First-principles data

Task: estimate the DFT-HSE06 result for aluminium arsenide [No. 129].
Answer: calculated bandgap 0.72 eV
As measured, AlAs (cubic, F-43m) has a band gap of 2.16 eV (indirect).

Q: What does MS1 give for Na3Ag3As2 [No. 166]?
A: The calculated bandgap is 0.32 eV.

Q: What does DFT-HSE06 give for SrMgZn2 [No. 166]?
A: The calculated bandgap is 0.00 eV.

Task: estimate the DD-r2SCANH result for Be4Se3O [No. 38].
Answer: calculated bandgap 2.52 eV

Q: What does DFT-HSE06 give for SrPtTeO6 [No. 149]?
A: The calculated bandgap is 4.05 eV.

Task: estimate the BEEF-vdW result for Fr3CsPt2H4 [No. 38].
Answer: calculated bandgap 1.32 eV

Task: estimate the DD-RSH-CAM result for zincblende beryllium monoxide (+2% biaxial strain in the (110) plane, other dimensions held).
Answer: calculated bandgap 10.71 eV
Experiment gives unstrained BeO (wurtzite, P63mc) a band gap of 10.6 eV.

Task: estimate the DFT-HSE06 result for ordered MgSe0.75Te0.25 [No. 8].
Answer: calculated bandgap 2.92 eV